Simulation summary

Crystal	Symmetry	Case	Theory	Calculated band gap E_g [eV]	experiment
NbTaP2	No. 44	(100) face, 8.3 Å film	HSE06	0.0	-
Mo4SSe7	No. 8	2D form, 1 layer	PBEsol	1.5	-
WSeTe	No. 58	-	HSE06@PBE	1.3	-
GaInAl2O6	No. 164	(10-10) face, 5.4 Å film	LDA	1.8	-
Ge2CO2	No. 119	-	HSE06@PBE	2.7	-
Hg3Cd2ZnS3Te3	No. 8	(010) face, 19.5 Å film	r2SCAN	0.5	-
CdPdO3	No. 9	(010) face, 21.3 Å film	HSE06	0.2	-
Mo3S5Se	No. 8	2D form, 1 layer	LDA	1.8	-
InB2P3	Imm2	-	PBEsol	0.0	-
Zn2Mg5O7	No. 12	(001) face, 13.2 Å film	PBEsol	2.0	-
Y2AlSnSi2	C2/m	(010) surface, 6.2 Å film	PBEsol	0.0	-
Cs2TeI6	Fm-3m	(111) surface, 20.1 Å film	HSE06@PBE	1.9	bulk Cs2TeI6 (Fm-3m): band gap = 1.5 eV (powder, 300 K, UV-vis absorption)
rock-salt HfC	Fm-3m	(001) surface, 13.9 Å film	PW91	0.0	-
ferroelectric NbLiO3	No. 161	-	PW91	3.3	optical gap = 3.72 eV (single crystal, nominally pure, congruent composition (Li-deficient), optical transmission edge)
Cu2InAlO4	C2/m	(010) surface, 4.6 Å film	WC	0.4	-
SiC	No. 8	-	LDA	2.1	SiC (phase not stated): band gap = 2.3 eV (298 K, one of two polymorphs)
Si2As2O	No. 36	(010) face, 12.6 Å film	HSE06@PBE	1.1	-
SbI3	-	2D form	LDA	2.2	-
rock-salt KF	-	-	B3LYP	8.5	band gap = 10.7 eV (rocksalt)
WIrO4	P21/c	(001) surface, 7.8 Å film	PBEsol	0.0	-
Al4GaAs5	No. 44	(100) face, 6.0 Å film	HSE06@PBE	0.8	-
Co2Sb	No. 129	(100) face, 3.7 Å film	LDA	0.0	-
TaVC2	No. 166	-	LDA	0.0	-
NbTaAg2O6	No. 148	(11-20) face, 5.5 Å film	PBEsol	2.3	-
CdLi2GeO4	No. 20	-	LDA	2.3	-
MnLaAs	No. 129	(100) face, 8.0 Å film	PBEsol	0.0	-
Al3Ga3As2P4	Cm	-	WC	1.3	-
Al2CoMn	-	(110)-oriented slab, about 8 Å thick, with Sn for the outermost Al	r2SCAN	0.0	-
InScO3	No. 148	(0001) face, 18.9 Å film	RPBE	3.3	-
dhcp Ag	-	(0001) face, 11.7 Å film	PBE+SOC	0.0	bulk Ag (phase not stated): band gap = 0 eV (a metal, no gap)
Ge5STe4	No. 8	(010) face, 8.1 Å film	LDA	0.6	-
SiSe2	I-42d	(110) surface, 8.5 Å film	LDA	1.8	bulk SiSe2 (phase not stated): band gap = 2.4 eV